With hybrid DFT (HSE06), we obtain for Nb3Zn (Pm-3m) a V/N of 17.0 Å^3/atom.
Calculations on HfZrPtTe5S (Cm) with r²SCAN+rVV10 yield a mixing energy relative to HfZrPtS6 and HfZrPtTe6 in the Cm structure of 40.36 meV/atom.
Calculations on TaPdS2 (R-3m) with hybrid DFT (HSE06) yield a V/N of 17.7 Å^3/atom.
With HSE06+D3(BJ), we obtain for InGaS3 (Cmc2_1) (-1% [100] uniaxial strain) a calculated bandgap energy of 2.90 eV. As measured, unstrained InGaS3 (P61) has a band gap of 2.73 eV (imaging spectroscopic ellipsometry).
Calculations on Cs3NbSe3Te (R3m) with r²SCAN+D3(BJ) yield a V/N of 40.9 Å^3/atom.
With DFT (r2SCAN), we obtain for W3Fe5 (P4/mmm) (at 1.5 GPa) a net spin moment of 1.30 μ_B/atom.
With DFT (r2SCAN), we obtain for TiO2 (Pmn2_1) (cell parameters taken from HfO2) a lowest zone-centre optic mode frequency (negative when imaginary) of -176.2 cm⁻¹, a mean high-frequency relative permittivity of 7.374 and an orientationally averaged refractive index in the long-wavelength limit of 2.716. When unstrained TiO2 (orthorhombic) is measured, the refractive index is 2.586 (293 K). When unstrained TiO2 (rutile, P42/mnm) is measured, the electronic permittivity is 7 (single crystal, direction not clearly stated).
With DFT (PBEsol), we obtain for Ti6In2O (P4/mmm) a bulk modulus of 135 GPa.
With DFT (r2SCAN), we obtain for ZrNiAl (P6_3/mmc) a density of electronic states g(E) within roughly 0.2 eV on either side of the Fermi level of 0.496 states/eV per atom, a Drude plasma energy ħω_p averaged over directions of 4.377 eV, a Drude plasma frequency for light polarized in the basal plane of 3.759 eV, an intraband plasma frequency ωp (E ∥ c) of 5.405 eV, a ρ0λ averaged over transport directions of 13.20 10⁻¹⁶ Ω m² and a resistivity–mean free path product in the basal plane of 16.83 10⁻¹⁶ Ω m².
With hybrid DFT (HSE06), we obtain for HgZnS2 (Pmc21) a calculated Eg^dir of 1.642 eV.
With SevenNet-0 (machine-learned potential), we obtain for Ir3Rh (P4/mmm) a formation enthalpy of 0.01 eV/atom.
Calculations on rhombohedral LaFeO3 (-2% [0001] uniaxial strain) with DFT (r2SCAN) yield a net spin moment of 0.98 μ_B/atom. As measured, unstrained LaFeO3 (orthorhombic perovskite, Pnma) has a saturation moment per atom of 0.0088 μB (single crystal, in a saturating field, weak ferromagnetic moment of canted antiferromagnet, bulk).